* K3LiGe4 (Pnma): HSE theoretical smallest direct gap 1.62 eV, theoretical band-gap energy (incl. SOC) 1.59 eV, density ρ 2.74 g cm⁻³, formation energy with respect to competing phases 12 meV/atom
* VF4 (I4/mmm): r2SCAN+U+rVV10 atomic volume 12 Å³ per atom; vs measured: VF4 (P21/c): volume 12.83 Å³/atom (diffraction)
* CsCl-type BaSe: r2SCAN+rVV10 formation energy per atom -2.2 eV/atom; vs measured: BaSe (Fm-3m): formation enthalpy -89 kcal/mol (298.15 K)
* YMo2N3 (Cmcm): r²SCAN atomic volume 13 Å³ per atom
* BeSiN2 (Cm): r²SCAN bulk elastic modulus 230 GPa
* Ca2Sc2O5 (Cmcm): the RPA on formation and cohesion (on r2SCAN's orbitals) RPA-calculated E_form -3.56 eV/atom, E_coh (RPA) 6.15 eV/atom
* SrMnF6 (R-3): r2SCAN+U formation energy per atom -3.2 eV/atom
* ScAl4Bi4 (P2_1/m): r2SCAN+rVV10 formation energy per atom -0.2 eV/atom
* Ba3B2 (P4/mmm): r²SCAN density ρ 3.53 g cm⁻³, cohesive energy 3.93 eV/atom, DOS(E_F) 0.15 per eV per atom
* Y2Sc2ZrP3 (P1): r2SCAN+rVV10 atomic volume 23 Å³ per atom
* Zn3CoTe4 (P-4m2): r2SCAN+rVV10 theoretical smallest direct gap 1.29 eV
* ScRhP (P-62m): r²SCAN formation energy per atom -1.4 eV/atom